{"formula": "YMnIr2Al", "sg": "I-4m2", "xc": "HSEsol", "remark": "not the ground state", "V/N [Å³/atom]": 17.7}
{"formula": "27R-SiC", "sg": "R3m, No. 160", "case": "under uniaxial strain of +2% in the [0001] direction", "xc": "r2SCAN", "strain energy [meV atom⁻¹]": 7.103, "uniaxial stress (tension positive) [GPa]": 10.87}
{"formula": "BaSrHf2O6", "sg": "R3", "case": "at 10 GPa", "xc": "r2SCAN", "static εr": 11.2}
{"formula": "Fe2Sb2O7", "sg": "C2/m, No. 12", "xc": "PET-OMat-S (machine-learned potential)", "remark": "not the ground state; doubtful: it relaxed to a cell whose proportions differ from the given one's by over 8%; without LO-TO splitting", "ω_max(Γ) [cm^-1]": 865}
{"formula": "Ba3Sc2Cu2O5S2", "sg": "I4/mmm, No. 139", "xc": "GW (G₀W₀@HSE06)", "calculated Eg^dir [eV]": 3.271, "experiment": "band gap 3.24 eV (powder, diffuse reflectance)"}
{"formula": "Al6PAs4Sb", "sg": "P3m1", "xc": "GFN1-xTB (tight binding)", "V/N [Å³/atom]": 22.1}
{"formula": "BeAg2SnS4", "sg": "I-42m, No. 121", "xc": "PBEsol", "remark": "without LO-TO splitting", "ω_max(Γ) [cm^-1]": 556}
{"formula": "PbHgSe2", "sg": "P3m1", "xc": "r2SCAN", "remark": "without LO-TO splitting", "ω_max(Γ) [cm^-1]": 171}
{"formula": "CdAs2", "sg": "I4_122, No. 98", "xc": "r2SCAN", "modulus of rigidity (Hill average) [GPa]": 22.02, "aggregate Young's modulus Y (VRH) [GPa]": 56.78, "elastic constant C11 [GPa]": 52.91, "elastic constant C12 [GPa]": 38.94, "elastic constant C13 [GPa]": 34.35, "elastic constant C33 [GPa]": 92.55}
{"formula": "TiPtSSe3", "sg": "P3m1", "case": "on the lattice of ZrPtSSe3", "xc": "r2SCAN+SOC", "remark": "doubtful: the gap is so narrow that the bands may be crossed or inverted", "calculated bandgap [eV]": 0.06}
{"formula": "LuZn2In", "sg": "Fm-3m, No. 225", "xc": "LDA", "elastic constant C44 [GPa]": 31.35, "Poisson's ratio (Hill)": 0.354, "isotropic aggregate VP [km/s]": 3.487, "speed of sound (shear waves, polycrystal) [km/s]": 1.657, "elastic-constant Debye temperature TD [K]": 211.9}
{"formula": "Zn2SiGeSe6", "sg": "R3, No. 146", "case": "uniaxial [0001] strain of +1.5%, laterally clamped", "xc": "r2SCAN+D3(BJ)", "strain energy [meV atom⁻¹]": 0.546, "uniaxial stress (tension positive) [GPa]": 0.516}
{"formula": "CoPt3O6", "sg": "Cmmm, No. 65", "case": "P = 8 GPa", "xc": "r2SCAN", "remark": "not the ground state", "V/N [Å³/atom]": 10.8}
{"formula": "Zr4InO2S", "sg": "P-6m2, No. 187", "xc": "mBEEF", "remark": "doubtful: it includes the strain energy of another functional's geometry", "E_form [eV per atom]": -1.71}
{"formula": "CaPtZnAl2", "sg": "I4mm, No. 107", "xc": "r2SCAN", "E_form [eV per atom]": -0.71}
{"formula": "Mg4LiAg2", "sg": "R-3m", "xc": "SevenNet-0 (machine-learned potential)", "remark": "without LO-TO splitting", "ω_max(Γ) [cm^-1]": 271}
{"formula": "Ra2LaMoO6", "sg": "Fm-3m", "xc": "PET-MAD-S 1.6 (machine-learned potential)", "V/N [Å³/atom]": 16.4}
{"formula": "Li2CdSiSe4", "sg": "I-4, No. 82", "xc": "r2SCAN50", "V/N [Å³/atom]": 23.8}
{"formula": "Sr6Se3TeS2", "sg": "C2/m, No. 12", "case": "using the Ba6Se3TeS2 cell parameters", "xc": "PBEsol", "remark": "without LO-TO splitting", "ω_max(Γ) [cm^-1]": 164}
{"formula": "In2Bi2Se5", "sg": "P-3m1, No. 164", "case": "-3% biaxial strain parallel to (0001)", "xc": "LDA (VWN)", "calculated bandgap [eV]": 0.00}
{"formula": "MnCoNiSn", "sg": "F-43m", "case": "on the lattice of MnCoNiAl", "xc": "WC", "magnetization M [Bohr magnetons per atom]": 1.05, "experiment": "unstrained MnCoNiSn (F-43m): saturation moment per atom 1.2 μB (5 K, magnetisation isotherm to 50 kOe)"}
{"formula": "InAlBP3", "sg": "Cm, No. 8", "xc": "PET-MAD-S 1.6 (machine-learned potential)", "remark": "without LO-TO splitting", "ω_max(Γ) [cm^-1]": 664}
{"formula": "YVO4", "sg": "Cmcm, No. 63", "xc": "PBEsol", "frequency of the lowest Γ-point optical mode (negative values denote imaginary frequencies) [cm^-1]": 70.08, "direction-averaged optical dielectric constant": 3.890, "polarization-averaged long-wavelength refractive index": 1.972, "experiment": "YVO4 (I41/amd): refractive index 1.97 (at 800 nm)"}
{"formula": "Mg3Nb2", "sg": "R-3m, No. 166", "xc": "r2SCAN", "V/N [Å³/atom]": 19.8}